{"formula": "CdCsRbSnTe4", "sg": "I222", "xc": "HSE06", "computed VBM–CBM gap [eV]": 1.5}
{"formula": "Cs6Lu8O12(O2)3", "sg": "P-1", "case": "gap: HSE06, wavelength: 589, thickness: 500", "xc": "r²SCAN", "computed Kane energy parameter of the lowest vertical band-to-band transition [eV]": 0.10}
{"formula": "M'-type O4TaY", "xc": "HSE06", "computed VBM–CBM gap [eV]": 5.8, "measured": "optical gap 5.1 eV (at an unstated temperature, from absorption and luminescence, on a powder)"}
{"formula": "Ba4Bi2N", "sg": "I4/mmm", "xc": "r2SCAN+rVV10", "remark": "the magnetic order is undecided", "largest site-resolved magnetic moment [μ_B]": 0.64, "Js [T]": 0.03, "unsigned degree of spin polarisation at EF [%]": 24, "lowest energy among non-FM spin configurations, referenced to FM [meV per magnetic atom]": 0.0}